Computed values

compound	space group	case	theory	remark	result	measured
zirconium palladium hydride Zr$_2$PdH$_2$	I4/mmm	(103) surface plane	DFT (PBE)	-	E$_{vac}$ − E$_F$ 3.9 eV	-
Si-doped AlGaN (90% Al, [Si] = 10^17.6 cm⁻³) grown at 1300 °C with Δμ(N) = −0.18 eV	-	-	r²SCAN (Freysoldt)	the most electrons that any dose of the donor gives	base-10 logarithm of the doping limit per cm³ 17.17	-
simulated (HF)$_2$(HCl)(HBr)(H$_2$S)	-	-	counterpoise-corrected MP2/CBS with CCSD(T) correction for pairs	-	relative many-body contribution to the interaction energy 32.5 %	-
αII-VO(PO$_4$)	-	-	r²SCAN+rVV10	-	mean atomic volume 11 Å³/atom	VO(PO4) (Pnma): volume = 11.87 Å³/atom (diffraction)